[HSE06] Ge2Sn5C (space group Amm2): density of states within about 0.4 eV of the Fermi energy = 0.254 states/eV per atom
[vdW-DF-C09] TaGe2 (space group P6222), +2.25% shear strain between [0001] and [1-100]: density of states within about 0.2 eV of the Fermi energy = 0.367 states/eV per atom, energy difference ΔE with respect to the unstrained lattice = 2.704 meV/atom, shearing stress (τ) = 2.344 GPa
[LDA] rhombohedral Li2TlAsI6 (space group R-3): formation energy per atom = -0.98 eV atom⁻¹
[r2SCAN] cubic Eu-Mg-Zn-Al compound EuMgZnAl (space group F-43m), under an applied pressure of 1.5 GPa: lowest Γ-point phonon frequency excluding acoustic modes (imaginary reported as negative) = 119.8 cm^-1
[r2SCAN] tetragonal Th4N4BrCl3 (space group I4mm): direction-averaged optical dielectric constant = 5.518, polarization-averaged long-wavelength refractive index = 2.349, optical birefringence (extraordinary minus ordinary) = -0.185
[SevenNet-0 (machine-learned potential)] Co2PdSi2 (space group P4/mbm): GH = 57.98 GPa, Hill-averaged Young's modulus = 158.6 GPa, C11 = 262.4 GPa, C12 = 158.4 GPa, C13 = 166.3 GPa, C33 = 291.9 GPa
[r2SCAN+rVV10] orthorhombic Mn3Si2Al (space group Cmmm), keeping the Mn3Ga2Al lattice: density of states within about 0.2 eV of the Fermi energy = 0.611 states/eV per atom, near-EF spin polarization = 4.98 %, highest spin magnetic moment among all atomic sites = 2.810 μB
[HSE06] rhombohedral In2Ga5N6Sb (space group R3m): density of states within about 0.4 eV of the Fermi energy = 0.066 states/eV per atom
[HSE06+BSE] C (space group Fd-3m): real part of the complex refractive index at 589 nm with excitonic effects = 2.518 [measured: refractive index 2.382 (diamond cubic, single crystal, at 1650 nm, spectroscopic ellipsometry)]
[HSE06] Ta3W4Nb (space group Pmm2): computed energy band gap = 0.00 eV
[r2SCAN] tetragonal Mg-Nb-Pd compound Mg2NbPd3 (space group P4/mmm), under biaxial strain of -1% in the (100) plane: density of states within about 0.2 eV of the Fermi energy = 0.375 states/eV per atom, energy difference ΔE with respect to the unstrained lattice = 2.443 meV/atom, ⟨σ∥⟩ (tension positive) = -2.586 GPa
[r2SCAN+rVV10] ZnGeTe2 (space group P3m1): theoretical density = 5.808 g cm⁻³, ⟨dNN⟩ = 2.687 Å, unit cell dimension a = 4.252 Å, lattice parameter c = 7.180 Å, avg. 1NN shell distance (Te site) = 2.719 Å
[PBE0] cubic KYRuH6 (potassium yttrium ruthenium hydride) (space group F-43m): lowest Γ-point phonon frequency excluding acoustic modes (imaginary reported as negative) = 114.1 cm^-1
[r2SCAN] tetragonal Ba2ScO3F (space group P4/nmm) (remark: without LO-TO splitting): ω_max(Γ) = 596 cm^-1
[PBEsol] tetragonal Pd-Pb compound PdPb2 (space group I4/mcm): lowest Γ-point phonon frequency excluding acoustic modes (imaginary reported as negative) = 55.29 cm^-1
[r2SCAN] monoclinic Ca2P2O7 (space group C2/m): static k value = 7.2 [measured: Ca2P2O7 (α, P21/c): static permittivity 7.8 (ceramic, microwave frequency)]
[r2SCAN+rVV10] monoclinic HfMo3SSe5Te2 (space group Pm): formation energy per atom = -0.75 eV atom⁻¹
[HSE06+D3(BJ)] monoclinic Nb4C2SeSTe2 (space group Cm), under biaxial strain of +1% in the (100) plane: energy difference ΔE with respect to the unstrained lattice = 3.246 meV/atom, ⟨σ∥⟩ (tension positive) = 3.093 GPa
[PET-OMAD-S (machine-learned potential)] AlAs (aluminum arsenide): GH = 36.61 GPa, Hill-averaged Young's modulus = 93.02 GPa, C11 = 99.95 GPa, C12 = 51.34 GPa, C44 = 48.18 GPa, polycrystalline Poisson's ratio ν (Hill average) = 0.271 [measured: shear modulus 42.4 GPa, Young's modulus 116 GPa, C11 120.2 GPa, C12 57.2 GPa (zinc blende, 300 K), C44 57.2 GPa (zinc blende, 300 K), Poisson's ratio 0.27]
[HSE06] monoclinic LaO2 (lanthanum oxide) (space group C2/m): computed energy band gap = 5.35 eV
[PBEsol] cubic Sc-Au-Al compound ScAu4Al (space group F-43m): formation energy per atom = -0.27 eV atom⁻¹
[HSE06] In2Al2N3P (space group Pmm2): lowest Γ-point phonon frequency excluding acoustic modes (imaginary reported as negative) = 84.89 cm^-1
[HSE06] SnPb3S3Se (space group Pmmm): formation energy per atom = -0.52 eV atom⁻¹
[WC] tetragonal Cs3AuBr2 (cesium gold bromide) (space group I4/mmm) (remark: doubtful: it includes the strain energy of another functional's geometry): formation energy per atom = -1.31 eV atom⁻¹